Simulation summary

InB2AlP4 [No. 38], substitutional Sn on the Al site (site 1 of 2), substitution level 1/4 by DFT (PBEsol) → substitution energy 1.97 eV
Zr2Sn2Se5S3, sheet by RPBE (remark: doubtful: it includes the strain energy of another functional's geometry) → energy of mixing from ZrSnS4 and ZrSnSe4 as such sheets -3.520 meV/atom
Ti3CN2 [No. 164], neutral Ti monovacancy (next to 6 N), 24-atom supercell by DFT (PBEsol) → density of states within about 0.4 eV of the Fermi level 0.243 states/eV per atom
ZnHg2S2Se (11-20) surface [No. 156], 8.3 Å thin film by PBEsol+D3(BJ) (remark: doubtful: it includes the strain energy of another functional's geometry) → surface energy 0.42 J/m2
ordered Zr0.5Ti0.5Si (100) surface [No. 31], 7.4 Å thin film by DFT (PBEsol) → surface energy 2.09 J/m2
silicon disulfide, film, in (110) orientation,, ≈10 Å thick, S → Te substitution at the outermost S sites by DFT (PBEsol) → ionization potential 5.81 eV
hexagonal lithium phosphide (11-20) surface, 6.3 Å thin film by r2SCAN meta-GGA → ionization potential 4.22 eV
PdNa2C2 [No. 164] by DFT (PBEsol) → theoretical smallest direct gap 0.803 eV [observed: smallest direct gap = 2.09 eV (powder, diffuse reflectance)]